- Mg2CdZn2S5 (space group I-4m2): HISS calculated maximum bandgap in the neighbourhood of the Fermi energy 3.934 eV, calculated ε(lowest unoccupied) − ε(highest occupied) 3.934 eV
- calcite-type manganous carbonate, V_C^× defect, 40-atom cell: HSE06 hybrid DFT (remark: doubtful) calculated maximum bandgap in the neighbourhood of the Fermi energy 1.889 eV
- fergusonite yttrium orthoniobate, Cd_Nb defect, 1 in 4: DD-PBE0 calculated maximum bandgap in the neighbourhood of the Fermi energy 2.547 eV, calculated ε(lowest unoccupied) − ε(highest occupied) 1.685 eV, total magnetic moment per cell 3 μ_B, largest local magnetic moment (spin contribution) 0.535 μ_B; vs observed: undoped YNbO4 (C2/c): optical gap 4.3 eV (luminescence excitation spectrum)
- BaYAgSSe2 (space group Cmcm): optPBE-vdW calculated maximum bandgap in the neighbourhood of the Fermi energy 1.440 eV, calculated ε(lowest unoccupied) − ε(highest occupied) 1.440 eV
- La2YLu3O9 (space group P3m1), V_Y^× defect, 60-atom cell: HSE03 calculated maximum bandgap in the neighbourhood of the Fermi energy 4.258 eV, calculated ε(lowest unoccupied) − ε(highest occupied) 0.000 eV, total magnetic moment per cell 3 μ_B, largest local magnetic moment (spin contribution) 0.581 μ_B
- PbCd3Se2Te2 (space group Cm): HSE06 hybrid DFT calculated maximum bandgap in the neighbourhood of the Fermi energy 1.528 eV, calculated ε(lowest unoccupied) − ε(highest occupied) 1.528 eV
- K2NaAg3C6N6 (space group P-31m), neutral Na-on-Ag antisite, 36-atom cell: DD-RSH-CAM calculated maximum bandgap in the neighbourhood of the Fermi energy 6.013 eV, calculated ε(lowest unoccupied) − ε(highest occupied) 6.013 eV
- MgZnO2 (space group Cmmm), N_O defect (site 3 of 4), 1 in 12: HSE06 hybrid DFT (remark: doubtful: a hybrid seldom loses a moment, so this one has probably kept a false state from its start) calculated maximum bandgap in the neighbourhood of the Fermi energy 3.036 eV, calculated ε(lowest unoccupied) − ε(highest occupied) 0.000 eV, total magnetic moment per cell 0.000 μ_B, largest local magnetic moment (spin contribution) 0.000 μ_B; vs observed: MgZnO2 (alloy, P63mc): band gap 4.5 eV (film)
- Cd5S3Te2 (space group Cm), S_Cd^× defect (site 4 of 5), 30-atom cell: HSE06 hybrid DFT calculated maximum bandgap in the neighbourhood of the Fermi energy 1.531 eV, calculated ε(lowest unoccupied) − ε(highest occupied) 1.531 eV; vs observed: CdS0.6Te0.4 (alloy): optical gap 1.54 eV (film, direct allowed transition, Tauc plot)
- Si2GeSn (space group P-3m1): HISS calculated maximum bandgap in the neighbourhood of the Fermi energy 0.713 eV, calculated ε(lowest unoccupied) − ε(highest occupied) 0.713 eV
- PbBi2SnO6 (space group R-3): DD-RSH-CAM calculated maximum bandgap in the neighbourhood of the Fermi energy 3.166 eV, calculated ε(lowest unoccupied) − ε(highest occupied) 3.166 eV
- CdZn7O8 (space group Pmm2), V_O^× defect (site 2 of 5), 32-atom cell: optB86b-vdW calculated maximum bandgap in the neighbourhood of the Fermi energy 0.659 eV, calculated ε(lowest unoccupied) − ε(highest occupied) 0.659 eV
- monoclinic gadolinium orthoniobate, Ir_Nb defect, 1 in 4: HISS (remark: doubtful) calculated maximum bandgap in the neighbourhood of the Fermi energy 2.434 eV; vs observed: undoped GdNbO4 (monoclinic fergusonite, C2/c): band gap 4.93 eV (powder, UV-vis diffuse reflectance)
- scheelite-type BaWO4 (space group I41/a): HISS calculated maximum bandgap in the neighbourhood of the Fermi energy 7.281 eV, calculated ε(lowest unoccupied) − ε(highest occupied) 7.281 eV
- Na2SnBr4 (space group Cmmm), In substituting for Sn, 1 in 4: r2SCAN0 (remark: doubtful) calculated maximum bandgap in the neighbourhood of the Fermi energy 1.754 eV
- In3Al3P4Sb2 (space group P1), V_In^× defect (next to 3 P and 1 Sb), 48-atom cell: HSE06 hybrid DFT calculated maximum bandgap in the neighbourhood of the Fermi energy 1.108 eV, calculated ε(lowest unoccupied) − ε(highest occupied) 0.000 eV
- titanous chloride (space group C2/c), V_Cl^× defect (site 3 of 3), 32-atom cell: HISS calculated maximum bandgap in the neighbourhood of the Fermi energy 1.455 eV, calculated ε(lowest unoccupied) − ε(highest occupied) 1.455 eV, total magnetic moment per cell 9 μ_B, largest local magnetic moment (spin contribution) 1.367 μ_B
- K2P3 (space group Fmmm), As_P defect (8-fold site), 8.33% As: r2SCAN meta-GGA calculated maximum bandgap in the neighbourhood of the Fermi energy 0.879 eV, calculated ε(lowest unoccupied) − ε(highest occupied) 0.879 eV
- Zr3Ni4Bi2Sb2 (space group Fmm2): HSE06 hybrid DFT calculated maximum bandgap in the neighbourhood of the Fermi energy 0.631 eV, calculated ε(lowest unoccupied) − ε(highest occupied) 0.631 eV
- chalcopyrite zinc tin diphosphide: HSE06 hybrid DFT calculated maximum bandgap in the neighbourhood of the Fermi energy 1.727 eV, calculated ε(lowest unoccupied) − ε(highest occupied) 1.727 eV; vs observed: band gap 1.45 eV (chalcopyrite, 300 K, direct, undoped)
- Rb2PtH4 (space group P4_2/mnm), V_Pt^× defect, 56-atom cell: HSE06 hybrid DFT calculated maximum bandgap in the neighbourhood of the Fermi energy 3.303 eV, calculated ε(lowest unoccupied) − ε(highest occupied) 3.303 eV
- Ba2BO3Br (space group P-3m1), Ga_B defect, 1 in 6: TM calculated maximum bandgap in the neighbourhood of the Fermi energy 3.182 eV, calculated ε(lowest unoccupied) − ε(highest occupied) 3.182 eV
- cupric molybdate-III (space group P-1): M06-SX (remark: not the ground state) calculated maximum bandgap in the neighbourhood of the Fermi energy 3.371 eV, calculated ε(lowest unoccupied) − ε(highest occupied) 3.371 eV, largest local magnetic moment (spin contribution) 0.785 μ_B
- InGa5P6 (space group Pmm2), In_Ga^× defect (site 2 of 3), 24-atom cell: HSE06 hybrid DFT calculated maximum bandgap in the neighbourhood of the Fermi energy 2.128 eV, calculated ε(lowest unoccupied) − ε(highest occupied) 2.128 eV